Calculated properties

formula, space group, case, theory, remark, theoretical E_gap [eV], lab value
NiZrGeAs, P4/nmm, -, hybrid DFT (HSE06), -, 0.00, -
Ru3Ni2Cu, C2, -, DFT-PBEsol, -, 0.00, -
HfZrV2Se8, C2/m, "two-dimensional crystal, 2-layer slab", HSE12s, -, 0.00, -
NiWO4, P21/c, "(010) surface, 7.0 Å film", hybrid DFT (HSE06), -, 2.87, "NiWO4 (P2/c): optical gap = 3.0 eV (from a Tauc plot that assumes an indirect gap, at room temperature, by optical absorption, on a platelet of compacted powder)"
PtAuCuIn, I-4m2, -, hybrid DFT (HSE06), -, 0.00, -
ordered Zr0.25Ti0.75Te3, Cm, -, r²SCAN+D3(BJ), -, 0.00, -
(010)-oriented Mn2Fe5 surface, P-1, 10.6 Å thick film, HSE12s, -, 0.00, -
BaCuSn, P4/nmm, -, BEEF-vdW, -, 0.00, -
Zn4Ag3, I4/mmm, -, DFT (LDA), -, 0.00, -
NaSrBO3, C2/m, -, GW (G0W0 from r²SCAN), -, 6.50, -
Pu3Ga, Pm-3m, "(311) surface, 6.7 Å film", DFT (r2SCAN), not the ground state, 0.00, -
Ga2Al2P3As, Cmm2, -, hybrid DFT (HSE06), -, 2.00, -